Calculated properties

Calculations on tetragonal NiCuAl2 (space group P4/mmm) with LDA yield an elastic-constant Debye temperature TD of 502.4 K.
Calculations on BaSrHf2O6 (space group P4/mmm) with PBE yield a theoretical smallest direct gap of 4.049 eV.
Calculations on orthorhombic NbWO4 (space group Cmmm) with PBE yield a bulk modulus B of 257 GPa.
With PBE+D3(BJ), we obtain for trigonal ZrMo2ReS8 (space group P3m1) (-2.4% isotropic strain within the (0001) plane) a theoretical bandgap of 0.00 eV.
Calculations on tetragonal Ga3P2As (space group I-4m2) with PBEsol (remark: doubtful: it includes the strain energy of another functional's geometry) yield an enthalpy of formation of -0.36 eV/atom.
Calculations on trigonal TiMo2N3 (space group P-3m1) (under +6.75% shear between [0001] and [11-20]) with RPBE yield an electronic DOS in a window of about ±0.4 eV centered on the Fermi energy of 0.415 states/eV per atom.
Calculations on coesite (silica) (+2.25% isotropic strain within the (001) plane) with r2SCAN yield a largest Si–ligand distance in the first coordination shell of 1.631 Å and a perpendicular strain ε⊥ along the (001) normal of -1.213 %.
Calculations on NaCl-type gallium nitride (under biaxial strain of -4.5% in the (001) plane, other dimensions fixed) with PBE yield a min. optical phonon freq. at Γ (imag. as negative) of 138.2 1/cm.
Calculations on rhombohedral SnGeSe2 (space group R-3m) with SevenNet-l3i5 (machine-learned potential) yield a mean atomic volume of 25.4 Å³/atom.
With PW91, we obtain for tetragonal K2NiO2 (space group I4/mmm) (-1.2% isotropic strain within the (001) plane) a mean atomic volume of 19.8 Å³/atom. In the lab, unstrained K2NiO2 (I4/mmm) shows a volume of 20.06 Å³/atom (diffraction).
With r2SCAN, we obtain for orthorhombic WMo2Si6 (space group C222) a lattice constant a of 4.586 Å, a b lattice parameter of 7.940 Å, a length of lattice vector c of 6.589 Å, a mass density of 7.533 g/cm³, an average distance from each atom to its closest neighbor of 2.556 Å and a minimum first-shell distance around Si of 2.547 Å.
Calculations on CoPtNi6Si4 (space group Pm) (+1.6% uniaxial strain along [010], other dimensions held) with PBE yield an electronic DOS in a window of about ±0.4 eV centered on the Fermi energy of 0.461 states/eV per atom, a strain energy of 2.806 meV atom⁻¹ and a σ_uniaxial (tensile > 0) of 4.928 GPa.
Calculations on trigonal SnPbSi (space group P3m1) with r2SCAN yield a theoretical bandgap of 0.00 eV.
With EAM (force field), we obtain for Fe2Co3Au3 (space group Pmmm) (at 4 GPa) a mean atomic volume of 13.1 Å³/atom.
With PBE, we obtain for monoclinic lead pyrophosphate (space group P2_1/c) (+4.5% isotropic strain within the (001) plane) a mean atomic volume of 18.4 Å³/atom. Experiment gives unstrained Pb2P2O7 (P-1) a volume of 13.86 Å³/atom (diffraction).
Calculations on trigonal GaBPSb (space group P3m1) (-1.6% isotropic strain within the (10-10) plane) with LDA yield a mean atomic volume of 18.1 Å³/atom.
Calculations on orthorhombic Sn3GeO8 (space group Pmmm) (under +2.25% shear between [001] and [010]) with PBE yield a directionally averaged hole effective mass (harmonic mean) of 2.154 m_0, a strain energy of 0.716 meV atom⁻¹ and a shear stress of 0.858 GPa.
With MACE-MPA-0 (machine-learned potential), we obtain for L12 TaRh3 a bulk modulus B of 283 GPa.
With PBE, we obtain for orthorhombic MnFe2Pd4Ni5 (space group Pmm2) (+2% isotropic strain within the (001) plane) a theoretical bandgap of 0.00 eV.
Calculations on In2Al2As3P (space group Pmm2) with r2SCAN yield a mean atomic volume of 24.8 Å³/atom.
With LDA, we obtain for cubic MgLiF3 (space group Pm-3m) (remark: doubtful: it includes the strain energy of another functional's geometry) an enthalpy of formation of -3.28 eV/atom.
Calculations on orthorhombic germanium difluoride (space group Pnma) (-1.5% isotropic strain within the (001) plane) with PBE+D3(BJ) yield a mean atomic volume of 16.1 Å³/atom. Experimentally, unstrained GeF2 (P212121) has a volume of 16.73 Å³/atom (diffraction).
Calculations on berthierite (FeSb2S4) (space group Pnma) (+2.4% biaxial strain in the (001) plane) with r2SCAN yield a lattice constant a of 11.56 Å, a b lattice parameter of 3.731 Å, a length of lattice vector c of 13.56 Å, a mass density of 4.854 g/cm³, an average distance from each atom to its closest neighbor of 2.374 Å and a minimum first-shell distance around Fe of 2.256 Å. Measurements on FeSb2S4 (orthorhombic berthierite, Pnma) find a = 11.385, b = 3.765, c = 14.147 Å (Pnma setting, powder XRD, on the paper's own axes). Measurements on unstrained FeSb2S4 (berthierite, Pnma) find a density of 4.64 g/cm³.
With PBE, we obtain for Ta3SbO10 (space group Pmm2) an average electron effective mass of 0.62 m_0.
Calculations on trigonal Hf2ZrS3Se3 (space group P3m1) (+1.5% isotropic strain within the (0001) plane) with PET-MAD-S 1.6+D3(BJ) (machine-learned potential) yield a mean atomic volume of 24.3 Å³/atom.
Calculations on tetragonal Sn2ZrHfO6 (space group P4/mmm) with PBE yield a mass density of 6.977 g/cm³, an average distance from each atom to its closest neighbor of 2.244 Å, a lattice constant a of 4.155 Å, a length of lattice vector c of 8.314 Å and an avg. NN distance at the Sn site (12 neighbors) of 2.939 Å.
Calculations on tetragonal Na2MnCoAs2 (space group P-4m2) (-1.6% isotropic strain within the (110) plane) with MACE-MPA-0 (machine-learned potential) yield a mean atomic volume of 18.1 Å³/atom.
Calculations on cubic cobalt disulfide (space group Pa-3) (at a pressure of 3 GPa) with MACE-MPA-0 (machine-learned potential) yield a mean atomic volume of 13.3 Å³/atom. In the lab, CoS2 (Pa-3) at ambient pressure shows a volume of 14.16 Å³/atom (295 K, diffraction).
Calculations on orthorhombic HfSi2O6 (space group C222) (+2% uniaxial deformation along [010]) with HSE06@PBE yield a theoretical smallest direct gap of 6.832 eV.
With PBE, we obtain for orthorhombic YCrGe2 (space group Cmcm) an electronic DOS in a window of about ±0.2 eV centered on the Fermi energy of 0.626 states/eV per atom, a spin polarization around the Fermi energy of -5.05 % and a highest spin moment of any atom of 2.607 μB.
Calculations on a 2D form of Mg2SnBr6 (-3% in-plane biaxial strain) with HSE06@PBE yield a theoretical bandgap of 3.50 eV.
Calculations on orthorhombic Ti2ZrNbGe2Si6 (space group C222) (-1.6% isotropic strain within the (010) plane) with PBEsol yield an electronic DOS in a window of about ±0.4 eV centered on the Fermi energy of 0.300 states/eV per atom, a strain energy of 7.615 meV atom⁻¹ and a mean biaxial stress (tension positive) of -5.344 GPa.